{"compound": "ordered Cd0.5Zn0.5Se", "space_group": "No. 160", "method": "vdW-DF-C09", "lowest optical-branch frequency at the BZ center (negative for an imaginary mode) [1/cm]": 46.08}
{"compound": "NbOSe", "space_group": "No. 65", "method": "MACE-MPA-0 (machine-learned potential)", "heat of formation [eV/atom]": -1.53}
{"compound": "BiCl12Cs4V", "space_group": "No. 164", "method": "MACE-MPA-0 (machine-learned potential)", "heat of formation [eV/atom]": -1.62}
{"compound": "ordered Cd0.5Zn0.5S", "space_group": "No. 156", "method": "PBEsol", "lowest optical-branch frequency at the BZ center (negative for an imaginary mode) [1/cm]": 56.55, "⟨ε_∞⟩": 6.189}
{"compound": "SrRu2As2", "space_group": "I4/mmm", "method": "PET-OMAD-S (machine-learned potential)", "lowest optical-branch frequency at the BZ center (negative for an imaginary mode) [1/cm]": 105.7}
{"compound": "PbSi5Sn2", "space_group": "No. 111", "system": "on the lattice of Sn2GeSi5", "method": "r2SCAN", "bulk modulus B [GPa]": 94}
{"compound": "Cs2LiBiBr6", "space_group": "P4/mmm", "system": "on the lattice of Cs2LiBiI6", "method": "PBE", "calculated E_gap [eV]": 0.73}
{"compound": "C3Si3SnTi", "space_group": "No. 156", "method": "r2SCAN+rVV10", "calculated E_gap [eV]": 0.00}
{"compound": "L11 PtCu", "space_group": "R-3m", "method": "r2SCAN", "heat of formation [eV/atom]": -0.19}
{"compound": "Mo2SeTe3", "space_group": "P3m1", "system": "+1.5% uniaxial strain along [11-20]", "method": "GW (G0W0 from LDA)", "remark": "doubtful", "calculated minimum direct band gap [eV]": 1.098}
{"compound": "SnSi5C6", "space_group": "P3m1", "system": "at 4.5 GPa", "method": "GFN1-xTB (tight binding)", "reciprocal of the direction-averaged inverse hole effective mass [m0]": 1.232}
{"compound": "PbHgSeTe", "space_group": "Pmm2", "method": "PBE", "mean atomic volume [Å^3/atom]": 39.0}
{"compound": "cubic HfO2", "expt.": "HfO2 (P21/c): shear modulus = 109.2 GPa (powder, sonic resonance at room temperature); HfO2 (phase not stated): Young's modulus = 220 GPa, Poisson's ratio = 0.2", "method": "PBE", "Voigt–Reuss–Hill shear modulus [GPa]": 112.9, "Hill-averaged Young's modulus [GPa]": 294.9, "elastic constant C12 [GPa]": 101.9, "elastic constant C44 [GPa]": 67.95, "Poisson's ratio (Voigt–Reuss–Hill average)": 0.306}
{"compound": "MoNbS8W2", "space_group": "No. 25", "system": "+2% biaxial strain in the (010) plane, other dimensions held", "method": "PBE", "density of states within about 0.4 eV of the Fermi energy [states/eV per atom]": 0.222}
{"compound": "NiO8RbSn3", "space_group": "No. 8", "method": "PBE+U", "heat of formation [eV/atom]": -1.85}
{"compound": "FeNiPt2", "space_group": "No. 123", "system": "+2.4% uniaxial strain along [001]", "method": "PBE", "mean transverse normal strain [%]": -0.727}
{"compound": "ordered ZnS0.5Se0.5", "space_group": "No. 156", "method": "GW (G0W0 from PBE)", "calculated E_gap [eV]": 2.43}
{"compound": "BiSe4Ta", "space_group": "No. 187", "system": "-1.5% biaxial strain in the (0001) plane", "method": "r2SCAN", "density of states within about 0.2 eV of the Fermi energy [states/eV per atom]": 0.698}
{"compound": "Ru4Rh2CoIrAl8", "space_group": "Cmmm", "method": "SevenNet-l3i5 (machine-learned potential)", "bulk modulus B [GPa]": 217}
{"compound": "AgCo4", "space_group": "No. 5", "method": "PBEsol", "net spin moment [Bohr magnetons per atom]": 1.29}
{"compound": "cubic perovskite Cl3KPb", "method": "LAK", "mean atomic volume [Å^3/atom]": 36.9}
{"compound": "AlN6Sc5", "space_group": "No. 12", "method": "PET-MAD-S 1.6+D3(BJ) (machine-learned potential)", "bulk modulus B [GPa]": 212}
{"compound": "ordered Si0.5Ge0.5", "space_group": "No. 187", "system": "-1.5% biaxial strain in the (10-10) plane", "method": "PBEsol", "lowest optical-branch frequency at the BZ center (negative for an imaginary mode) [1/cm]": 59.19}
{"compound": "N2OSi2", "space_group": "No. 36", "system": "+3% biaxial strain in the (100) plane", "method": "WC", "calculated minimum direct band gap [eV]": 4.746}
{"compound": "β-Cu2P2O7", "space_group": "C2/m", "system": "at 12 GPa", "expt.": "Cu2P2O7 (C2/c) at ambient pressure: density = 4.15 g/cm³", "method": "PBEsol", "cell parameter a [Å]": 6.550, "b-axis lattice constant [Å]": 7.958, "c lattice constant [Å]": 4.396, "volumetric mass density [g/cm^3]": 4.560, "mean nearest-neighbour distance [Å]": 1.590, "d_min(O–first shell) [Å]": 1.513}
{"compound": "Al6Cu2Mn3Pt", "space_group": "No. 10", "system": "at 4.5 GPa", "method": "PBE", "density of states within about 0.4 eV of the Fermi energy [states/eV per atom]": 0.445, "spin polarization near the Fermi level [%]": -20.97, "highest spin moment of any atom [Bohr magnetons]": 2.102}
{"compound": "Co2NbTi", "space_group": "No. 123", "method": "PET-OMat-S (machine-learned potential)", "remark": "without LO-TO splitting", "highest phonon wavenumber at q = 0 (without LO–TO splitting) [1/cm]": 280}
{"compound": "Bi2Se4Sn", "space_group": "No. 66", "method": "GFN1-xTB (tight binding)", "Voigt–Reuss–Hill shear modulus [GPa]": 36.44, "Hill-averaged Young's modulus [GPa]": 94.86, "highest zone-center phonon frequency of the computed cell [1/cm]": 198.1, "ΔE vs. I-4m2 order [meV/atom]": 17.76, "Poisson's ratio (Voigt–Reuss–Hill average)": 0.302, "longitudinal acoustic velocity (polycrystalline average) [km/s]": 4.021}
{"compound": "MgPbSn", "space_group": "No. 69", "method": "MACE-MPA-0 (machine-learned potential)", "mean atomic volume [Å^3/atom]": 26.9}
{"compound": "LiAu2", "space_group": "P-3m1", "system": "+3.6% biaxial strain in the (0001) plane", "method": "PBEsol", "mean atomic volume [Å^3/atom]": 16.5}
{"compound": "Sn3GeO8", "space_group": "I-42m", "system": "+2.4% biaxial strain in the (001) plane", "method": "PBE", "calculated minimum direct band gap [eV]": 0.759}
{"compound": "Ni3Y", "space_group": "No. 221", "expt.": "Ni3Y (R-3m): volume = 14.57 Å³/atom (diffraction)", "method": "AM05", "mean atomic volume [Å^3/atom]": 13.6}